DFT results

* rhombohedral B2NP(11-20) in R3m, rhombohedral, 4.3 Å film: DFT-PBE (remark: doubtful: it includes the strain energy of another functional's geometry) surface energy γ 0.85 J/m²
* TaTiB4 in P6/mmm, neutral Ti vacancy, 24-atom cell, from the pure elements: SevenNet-l3i5 (machine-learned potential) defect formation enthalpy ΔHf 3.71 eV
* Mo2S2SeTe in P3m1, neutral Te-on-Mo antisite (next to 6 S), 24-atom cell, from the pure elements: PET-OMat-S+D3(BJ) (machine-learned potential) defect formation enthalpy ΔHf 5.16 eV
* monoclinic Ni3Zn2Sn2(001) in C2/m, monoclinic, 9.4 Å film: DFT (LDA) average DOS within approximately ±0.2 eV of the Fermi level 0.544 states/eV per atom
* rhombohedral ScInO3(11-20) in R3c, rhombohedral, 5.4 Å film: DFT-r2SCAN VBM depth below vacuum 6.73 eV
* rhombohedral RhCo(10-10) in R-3m, rhombohedral, 3.8 Å film: DFT-PBE avg. NN distance rNN 2.467 Å, separation of the film's two opposite outermost atomic planes 2.804 Å, separation of the closest pair of atoms 2.365 Å
* 1T-SnSSe, 2D form, 2 layers: DFT (LDA) calculated band gap 0.78 eV; vs expt.: SnSSe (alloy, P-3m1): band gap 1.59 eV (nanostructure, diffuse reflectance)
* ordered Hf0.5Zr0.5Se1.25S0.75, 2D form: TPSS CBM depth below vacuum 5.14 eV
* triclinic CuC2N2S2 in P-1, triclinic: DFT (LDA) average DOS within approximately ±0.4 eV of the Fermi level 0.324 states/eV per atom
* rhombohedral ordered Cd0.5Zn0.5O in R3m, rhombohedral, neutral O vacancy (next to 1 Cd and 3 Zn), 28-atom cell, from the pure elements: DFT-PBE (remark: doubtful: it includes the strain energy of another functional's geometry) defect formation enthalpy ΔHf 3.15 eV
* Li3AlGa2S6 in C2, sheet, 1 layer: PET-OMat-S+D3(BJ) (machine-learned potential) cleaving energy 0.34 J/m²
* rhombohedral ordered Hg0.5Zn0.5Te(11-20) in R3m, rhombohedral, 4.4 Å film: DFT-PBEsol avg. NN distance rNN 2.610 Å, separation of the film's two opposite outermost atomic planes 2.930 Å, separation of the closest pair of atoms 2.554 Å
* orthorhombic NaCdSb in Pnma, orthorhombic, neutral Cd vacancy, 24-atom cell, from the pure elements: PET-OMat-S (machine-learned potential) defect formation enthalpy ΔHf 1.03 eV
* hexagonal ZrMoN2 in P-6m2, hexagonal, neutral H interstitial, 32-atom cell, from the pure elements: DFT-PBE (remark: doubtful: it includes the strain energy of another functional's geometry) defect formation enthalpy ΔHf 0.58 eV
* SnGeBr2I2 in P2/m, Bi substituting for Sn, 1 in 4: vdW-DF-C09 (remark: doubtful: it includes the strain energy of another functional's geometry) substitutional energy 1.43 eV
* orthorhombic Ga2AlAs2Sb(100) in Pmn21, orthorhombic, 4.1 Å film: HSE06@PBE VBM depth below vacuum 5.56 eV